{"compound": "rock-salt GaN", "space_group": "Fm-3m", "system": "-1% biaxial strain in the (111) plane", "method": "DSH", "computed bandgap [eV]": 2.5, "experiment": "unstrained GaN (P63mc): band gap = 3.4 eV (bulk)"}
{"compound": "Cd₂MgZn₃Se₆", "space_group": "P1", "system": "lattice parameters set to Cd₂MgZn₃S₆ values", "method": "DFT-HSE06", "computed bandgap [eV]": 2.7}
{"compound": "Ba₂Ag", "space_group": "R3̄m", "method": "HSEsol", "computed bandgap [eV]": 0.0}
{"compound": "MgSn₅Te₆", "space_group": "C2/m", "method": "DFT-HSE06", "computed bandgap [eV]": 0.3}
{"compound": "Cu₂In₂SnSb", "space_group": "P4̄m2", "method": "DFT-HSE06", "computed bandgap [eV]": 0.0}
{"compound": "TaMo₂", "space_group": "Cmcm", "system": "lattice parameters set to WMo₂ values", "method": "DFT-HSE06", "computed bandgap [eV]": 0.0}
{"compound": "Mg₃N₂", "space_group": "P6₃/mmc", "system": "-2.25% isotropic strain within the (0001) plane", "method": "TPSS", "computed bandgap [eV]": 1.6, "experiment": "unstrained Mg3N2 (anti-bixbyite, Ia-3): band gap = 2.8 eV"}
{"compound": "La₂RhGe", "space_group": "Amm2", "method": "optB88-vdW", "computed bandgap [eV]": 0.0}
{"compound": "ZnZr3", "space_group": "Pmmn", "method": "DFT-HSE06", "computed bandgap [eV]": 0.0}
{"compound": "NiGeO₃", "space_group": "R3̄", "method": "HSEsol", "computed bandgap [eV]": 4.8}
{"compound": "RbBeSb", "space_group": "P6̄m2", "system": "lattice parameters set to KBeSb values", "method": "HSEsol", "computed bandgap [eV]": 1.3}
{"compound": "InGa₃AsSb₃", "space_group": "Cm", "system": "P = 1.5 GPa", "method": "HISS+SOC", "computed bandgap [eV]": 0.0}
{"compound": "zinc blende GaAs", "method": "r2SCANh", "computed bandgap [eV]": 1.4, "experiment": "band gap = 1.42 eV (sphalerite, 298 K)"}
{"compound": "wulfenite (PbMoO₄)", "space_group": "I4₁/a", "method": "optB86b-vdW", "computed bandgap [eV]": 2.7}
{"compound": "ZrSnS₃Se", "space_group": "P3m1", "method": "HISS", "computed bandgap [eV]": 1.7}
{"compound": "LiLaTe2", "space_group": "R-3m", "method": "DFT-HSE06", "computed bandgap [eV]": 1.6}
{"compound": "GaAl₅P₆", "space_group": "Pmm2", "system": "lattice parameters set to GaAl₅As₆ values", "method": "DFT-HSE06", "computed bandgap [eV]": 2.5}
{"compound": "GaAlB3N5", "space_group": "R3m", "system": "at 5 GPa", "method": "vdW-DF-C09", "computed bandgap [eV]": 2.4}
{"compound": "Fr₂ZnH₄", "space_group": "I4/mmm", "method": "DFT-r2SCAN", "computed bandgap [eV]": 1.7}
{"compound": "Ca2Ga2Se5", "space_group": "P-3m1", "method": "M06-SX", "computed bandgap [eV]": 1.2}
{"compound": "ZrPbO₄", "space_group": "I4̄m2", "method": "DFT-HSE06", "computed bandgap [eV]": 2.8}
{"compound": "Lu2Zr2O7", "space_group": "C2/m", "method": "DFT-HSE06", "computed bandgap [eV]": 5.8}
{"compound": "HfO₂", "space_group": "P4₂/nmc", "system": "P = 5 GPa", "method": "N12-SX", "computed bandgap [eV]": 6.6, "experiment": "HfO2 (monoclinic, P21/c) at ambient pressure: band gap = 5.54 eV (single crystal, optical measurement quoted from earlier work)"}
{"compound": "VNi₅", "space_group": "C2/m", "system": "uniaxially strained by +1.5% along [001]", "method": "DFT-HSE06", "computed bandgap [eV]": 0.0}
{"compound": "In₃PSb₂", "space_group": "Pmm2", "method": "CAM-B3LYP", "remark": "doubtful", "computed bandgap [eV]": 2.1}
{"compound": "SrPb₃O₄", "space_group": "I4mm", "method": "DFT-HSE06", "computed bandgap [eV]": 2.8}
{"compound": "TaTi3C4", "space_group": "Pm-3m", "method": "DFT-HSE06", "computed bandgap [eV]": 0.0}
{"compound": "W₃Ru", "space_group": "Immm", "system": "lattice parameters set to V₃Ru values", "method": "DFT-HSE06", "computed bandgap [eV]": 0.0}
{"compound": "ZrGa₂", "space_group": "P6/mmm", "method": "DFT-HSE06", "computed bandgap [eV]": 0.0}
{"compound": "chalcopyrite ZnSiAs2", "space_group": "I-42d", "method": "DFT (LDA)", "computed bandgap [eV]": 1.0, "experiment": "band gap = 1.7 eV (chalcopyrite, 298 K)"}
{"compound": "PbSn₂Te₂Se", "space_group": "C2", "method": "DFT-HSE06", "remark": "doubtful: the cells may differ in a second way, such as a distortion that only some of them made, so their differences needn't come from the stated change", "computed bandgap [eV]": 0.5}
{"compound": "Li₄MgZn₃As₄", "space_group": "P4̄3m", "method": "DFT-HSE06", "computed bandgap [eV]": 1.8}